Computed values

* SrZnPF (P4/nmm), (114) surface: r²SCAN surface energy per unit area 0.79 J/m²
* La1 Nb1 O6 Ti1 (Pna2₁): r2SCANh E_form -3.42 eV atom⁻¹
* K1 La1 Te2 (R3̄m): r2SCAN+rVV10 atomic volume 38.4 Å³/atom [experiment: volume 38.36 Å³/atom (diffraction)]
* 1T-hafnium ditelluride: r2SCAN+rVV10 compression modulus 27 GPa
* B30 C6 Mg2 N24 Zn1 (P3̄): r²SCAN net magnetization 0.00 Bohr magnetons per atom
* ramsdellite manganese dioxide, ion: H, by: interstitial, directions: 1: a search for hops corrected in HSE06 (with a learned potential, which alone relaxed some or all structures) (remark: here with no correction for the supercell's size) hydrogen interstitial migration energy along the most favorable pathway (HSE06) 0.58 eV
* Co16 Ge12 Nb15 Si4 Ti1 (Pm): r²SCAN largest local moment 0.42 Bohr magnetons, magnetisation μ0M 0.00 T, abs(P(EF)) 0.00 %
* CoPt (P4/nmm): r²SCAN largest local moment 2.13 Bohr magnetons, magnetisation μ0M 1.02 T, abs(P(EF)) 63 %, E(lowest non-FM order) − E(FM) 19 meV per magnetic atom [experiment: CoPt (L1_0, P4/mmm): saturation magnetisation 1.02 T; CoPt (P4/mmm): ordered moment 1.7 μB (for Co, on a powder)]
* Co1 Fe2 Sn1 (Cmcm): r²SCAN largest local moment 2.88 Bohr magnetons, magnetisation μ0M 1.53 T, abs(P(EF)) 29 %, E(lowest non-FM order) − E(FM) 36 meV per magnetic atom
* zinc-blende aluminum nitride: G0W0 with the Bethe-Salpeter equation (from r2SCAN) lowest direct exciton energy (G0W0+BSE) 6.08 eV, calculated excitonic binding energy entering the optical bandgap 0.22 eV
* B1 Co4 Y1 (P6/mmm), (202̄1) face: r²SCAN surface energy per unit area 2.24 J/m²
* Ge2 K1 Na1 O3 (R32): r²SCAN E_form -1.58 eV atom⁻¹
* Bi1 Sc5 Te4 (Immm), (010) face: r2SCAN+rVV10 surface energy per unit area 0.58 J/m²
* Li1 Ru4 Ta3 (I4/mmm), (102) face: r²SCAN surface energy per unit area 2.95 J/m²
* Ca7 Cu8 O16 Pb1 (P4/mmm): HSE06 net magnetization 0.00 Bohr magnetons per atom
* As3 Ge2 Li1 O12 (R3̄c): r2SCAN+rVV10 electron density-of-states effective mass 0.38 m_0, density of states effective mass of holes mdh 2.25 m_0, smallest vertical gap to the next band up among states near the conduction band edge 1.70 eV, electron effective mass in the lightest direction 0.35 m_0, m*e along the heaviest axis 0.48 m_0, absolute CBM offset between spin channels 0.00 eV